Formula & Space group & System & Functional & Result & expt. \\
\hline
InGa3Te2Se2 & No. 156 & - & PBE+D3(BJ) & lattice parameter along the a axis 3.989 Å; lattice parameter c 16.33 Å & - \\
ordered W0.6Mo0.4N & No. 8 & - & DFT-r2SCAN & lattice parameter along the a axis 7.564 Å; cell parameter along the b axis 2.859 Å; lattice parameter c 9.958 Å; β angle of the conventional unit cell 109.3 deg & - \\
ZrTi3Si8 & Amm2 & Ge substituting for Si (next to 4 Si and 4 Ti), 1 in 24 & DFT-r2SCAN & lattice parameter along the a axis 7.183 Å; cell parameter along the b axis 3.577 Å; lattice parameter c 13.95 Å; average distance from the dopant site to its 8 nearest neighbors 2.636 Å; atomic volume change ΔΩ/Ω0 0.531 % & - \\
Ca2N & No. 166 & - & DFT-PBE & lattice parameter along the a axis 3.612 Å; lattice parameter c 19.25 Å; ρ 2.157 g/cm^3; average distance from each atom to its closest neighbor 2.433 Å; minimum atomic pair distance r_min 2.433 Å & a = 3.627, c = 18.972 Å (298 K, diffraction) \\
r-TiAl2 & - & Zn replacing Al (ZnAl) (next to 6 Al and 6 Ti), sublattice concentration 1/16 & DFT (LDA) & lattice parameter along the a axis 3.899 Å; lattice parameter c 23.84 Å; average distance from the dopant site to its 12 nearest neighbors 2.767 Å; atomic volume change ΔΩ/Ω0 -0.509 % & - \\
TiNbRu4Al2 & No. 166 & Ta replacing Nb (TaNb), sublattice concentration 1/4 & DFT-r2SCAN & lattice parameter along the a axis 4.316 Å; lattice parameter c 21.13 Å; average distance from the dopant site to its 8 nearest neighbors 2.643 Å; atomic volume change ΔΩ/Ω0 -0.026 % & - \\
MgCr2O4 & No. 141 & - & DFT-PBE & lattice parameter along the a axis 5.977 Å; lattice parameter c 8.264 Å & a = 5.894, c = 8.315 Å (5.7 K, synchrotron X-ray powder diffraction) \\
ordered Al0.75In0.25Sb & No. 215 & Sn replacing Sb (SnSb), sublattice concentration 1/16 & DFT-PBEsol & lattice parameter along the a axis 6.253 Å; average distance from the dopant site to its 4 nearest neighbors 2.673 Å; atomic volume change ΔΩ/Ω0 0.046 % & - \\
ordered Ge0.25Si0.75O2 & No. 65 & Sb replacing Si (SbSi) (site 1 of 2), sublattice concentration 1/6 & DFT-PBEsol & lattice parameter along the a axis 6.211 Å; cell parameter along the b axis 6.133 Å; lattice parameter c 5.636 Å; average distance from the dopant site to its 6 nearest neighbors 2.044 Å; atomic volume change ΔΩ/Ω0 8.682 % & - \\
Ge2BiSbTe5 & No. 8 & Pb replacing Sb (PbSb), sublattice concentration 1/4 & DFT-PBEsol & lattice parameter along the a axis 13.42 Å; cell parameter along the b axis 6.057 Å; lattice parameter c 9.487 Å; average distance from the dopant site to its 6 nearest neighbors 3.150 Å; atomic volume change ΔΩ/Ω0 0.311 % & - \\
delafossite PrCuO2 & - & - & DFT-PBE & lattice parameter along the a axis 3.746 Å; lattice parameter c 17.13 Å; ρ 5.657 g/cm^3; average distance from each atom to its closest neighbor 1.966 Å; minimum atomic pair distance r_min 1.823 Å & a = 3.752, c = 17.086 Å (delafossite) \\
W3MoS5Se3 & No. 156 & As replacing Se (AsSe) (site 1 of 3), sublattice concentration 1/9 & PBE+D3(BJ) & lattice parameter along the a axis 3.204 Å; lattice parameter c 24.45 Å; average distance from the dopant site to its 3 nearest neighbors 2.544 Å; atomic volume change ΔΩ/Ω0 -0.739 % & - \\
Nb2WMo2 & No. 42 & - & DFT-r2SCAN & lattice parameter along the a axis 3.201 Å; cell parameter along the b axis 4.545 Å; lattice parameter c 22.79 Å; ρ 11.25 g/cm^3; average distance from each atom to its closest neighbor 2.736 Å; average distance from Mo to its 8 nearest neighbors 2.753 Å & - \\
CoNi3Si8 & Cmmm & - & DFT-PBEsol & lattice parameter along the a axis 7.577 Å; cell parameter along the b axis 10.67 Å; lattice parameter c 3.794 Å & - \\
Nb3HfO8 & Immm & - & DFT-r2SCAN & lattice parameter along the a axis 6.917 Å; cell parameter along the b axis 6.924 Å; lattice parameter c 12.06 Å & - \\
RuIrBr6 & P-31m & - & r2SCAN+D3(BJ) & lattice parameter along the a axis 6.508 Å; lattice parameter c 5.860 Å & - \\
TaNb3As2Sb2 & Pmm2 & - & DFT-r2SCAN & lattice parameter along the a axis 3.570 Å; cell parameter along the b axis 3.575 Å; lattice parameter c 12.18 Å & - \\
Re2C & No. 194 & Ag replacing Re (AgRe), with 25% silver & DFT-r2SCAN & lattice parameter along the a axis 2.865 Å; lattice parameter c 10.31 Å; average distance from the dopant site to its 3 nearest neighbors 2.409 Å & - \\
rock-salt LaSb & No. 225 & Ca replacing La (CaLa), sublattice concentration 1/16 & DFT-PBEsol & lattice parameter along the a axis 6.447 Å; average distance from the dopant site to its 6 nearest neighbors 3.227 Å; atomic volume change ΔΩ/Ω0 -0.202 % & - \\
BaPbZr2O6 & No. 25 & F replacing O (FO) (2-fold site), with 8.33% fluorine & DFT-PBE & lattice parameter along the a axis 4.208 Å; cell parameter along the b axis 8.518 Å; lattice parameter c 4.236 Å; average distance from the dopant site to its 2 nearest neighbors 2.237 Å; atomic volume change ΔΩ/Ω0 0.636 % & - \\
WNbSi4 & No. 12 & - & DFT-PBE & lattice parameter along the a axis 8.669 Å; cell parameter along the b axis 3.254 Å; lattice parameter c 6.518 Å & - \\
AlOCl & No. 59 & - & r2SCAN+D3(BJ) & lattice parameter along the a axis 3.134 Å; cell parameter along the b axis 3.610 Å; lattice parameter c 7.757 Å; ρ 2.968 g/cm^3; average distance from each atom to its closest neighbor 2.000 Å; average interlayer distance d 7.757 Å & a = 3.61, b = 3.62, c = 7.67 Å (diffraction, on the paper's own axes), density 2.6 g/cm³ (powder, X-ray density, X-ray diffraction) \\
Cu3AsSe4 & I-42m & Mg substituting for Cu (site 1 of 2), 1 in 12 & DFT-PBEsol & lattice parameter along the a axis 5.576 Å; lattice parameter c 11.07 Å; average distance from the dopant site to its 4 nearest neighbors 2.551 Å; atomic volume change ΔΩ/Ω0 2.159 % & - \\
W2Mo3Si3 & No. 15 & Ge replacing Si (GeSi) (next to 4 Mo, 2 Si and 4 W), sublattice concentration 1/12 & DFT-r2SCAN & lattice parameter along the a axis 10.83 Å; cell parameter along the b axis 9.664 Å; lattice parameter c 4.907 Å; average distance from the dopant site to its 10 nearest neighbors 2.593 Å; atomic volume change ΔΩ/Ω0 0.547 % & - \\
Ba4Mg2P3Cl3 & No. 12 & - & DFT-PBEsol & lattice parameter along the a axis 18.41 Å; cell parameter along the b axis 4.396 Å; lattice parameter c 9.544 Å; ρ 3.539 g/cm^3; average distance from each atom to its closest neighbor 2.763 Å; β angle of the conventional unit cell 104.5 deg & - \\
MgCdZn4O6 & P3m1 & N substituting for O (site 3 of 6), 1 in 18 & DFT (LDA) & lattice parameter along the a axis 3.239 Å; lattice parameter c 15.95 Å; average distance from the dopant site to its 4 nearest neighbors 1.937 Å; atomic volume change ΔΩ/Ω0 0.000 % & - \\
PtPd & No. 141 & - & DFT-PBE & lattice parameter along the a axis 3.969 Å; lattice parameter c 7.818 Å; ρ 16.26 g/cm^3; average distance from each atom to its closest neighbor 2.786 Å; minimum atomic pair distance r_min 2.786 Å & - \\
GaAl2BP4 & No. 6 & As replacing P (AsP) (site 6 of 8), sublattice concentration 1/16 & DFT-PBE & lattice parameter along the a axis 7.503 Å; cell parameter along the b axis 3.717 Å; lattice parameter c 10.63 Å; average nearest-neighbor distance at the doped site 2.103 Å; atomic volume change ΔΩ/Ω0 0.872 % & - \\
Cs2Al2As2O7 & C2 & F substituting for O (site 2 of 3), 1 in 14 & DFT-r2SCAN & lattice parameter along the a axis 11.32 Å; cell parameter along the b axis 9.007 Å; lattice parameter c 5.547 Å; average distance from the dopant site to its 2 nearest neighbors 1.825 Å; atomic volume change ΔΩ/Ω0 0.438 % & - \\
GeSi3 & R-3m & - & DFT-r2SCAN & lattice parameter along the a axis 4.894 Å; lattice parameter c 12.77 Å & - \\
KRbWCl6 & No. 216 & Bi replacing W (BiW), sublattice concentration 1/4 & DFT-PBEsol & lattice parameter along the a axis 9.964 Å; average distance from the dopant site to its 6 nearest neighbors 2.682 Å; atomic volume change ΔΩ/Ω0 6.276 % & - \\
bcc In & - & - & DFT-PBEsol & lattice parameter along the a axis 3.710 Å; ρ 7.469 g/cm^3; average distance from each atom to its closest neighbor 3.213 Å; average distance from In to its 8 nearest neighbors 3.213 Å & In (A6, I4/mmm): density 7.31 g/cm³ (298 K) \\